{"compound": "In(OH)3", "space_group": "R-3", "expt.": "In(OH)3 (Im-3): band gap = 5.15 eV", "method": "PBE0", "theoretical band-gap energy [eV]": 5.38}
{"compound": "Na3Sn2ClF6", "space_group": "R-3c, rhombohedral", "expt.": "band gap = 3.88 eV (UV-vis-NIR diffuse reflectance)", "method": "revPBE+D3", "theoretical band-gap energy [eV]": 3.30}
{"compound": "defect chalcopyrite HgGa2Se4", "space_group": "I-4", "system": "on the r2SCAN+rVV10 structure", "expt.": "band gap = 1.95 eV (defect chalcopyrite, 298 K)", "method": "HLE17", "theoretical band-gap energy [eV]": 1.55}
{"compound": "ZrSiO4", "space_group": "I41/amd", "expt.": "band gap = 7.1 eV (estimate from synchrotron-excited luminescence spectra)", "method": "r²SCAN0", "theoretical band-gap energy [eV]": 7.72}
{"compound": "BiCdO2Cl", "space_group": "P21/m", "system": "on the r2SCAN+rVV10 structure", "method": "an optimally tuned hybrid with spin-orbit coupling", "theoretical band-gap energy [eV]": 4.53}
{"compound": "Ag2Nb(S2)(P2S6)", "space_group": "Pnma, orthorhombic", "system": "based on the r2SCAN crystal structure", "method": "HSE06 with spin-orbit coupling", "theoretical band-gap energy [eV]": 2.64}
{"compound": "orthorhombic perovskite samarium ferrite", "system": "DFT+U geometry obtained with the r2SCAN functional", "expt.": "optical gap = 2.06 eV", "method": "r²SCAN0", "remark": "4f levels left out", "theoretical band-gap energy [eV]": 5.09}
{"compound": "spinel CdIn2O4", "space_group": "Fd-3m", "system": "on the r2SCAN structure", "method": "G0W0 from PBE", "theoretical band-gap energy [eV]": 2.41}
{"compound": "K2Au2SnS4", "space_group": "P-1, triclinic", "expt.": "band gap = 2.75 eV (triclinic)", "method": "HSE06, corrected for spin-orbit coupling", "remark": "it relaxed far from the starting structure", "theoretical band-gap energy [eV]": 3.05}
{"compound": "Cs2CdGe3Se8", "space_group": "P212121, orthorhombic", "system": "using the r2SCAN-rVV10 relaxed structure", "expt.": "band gap = 2.49 eV (orthorhombic)", "method": "r²SCAN0", "theoretical band-gap energy [eV]": 3.26}
{"compound": "alpha-Bi2O3", "space_group": "P21/c", "system": "on the r2SCAN structure", "expt.": "band gap = 2.9 eV", "method": "DFT-HSE06", "theoretical band-gap energy [eV]": 3.37}
{"compound": "AgI", "space_group": "F-43m", "expt.": "band gap = 2.8 eV (zincblende)", "method": "DFT-HSE06", "theoretical band-gap energy [eV]": 2.51}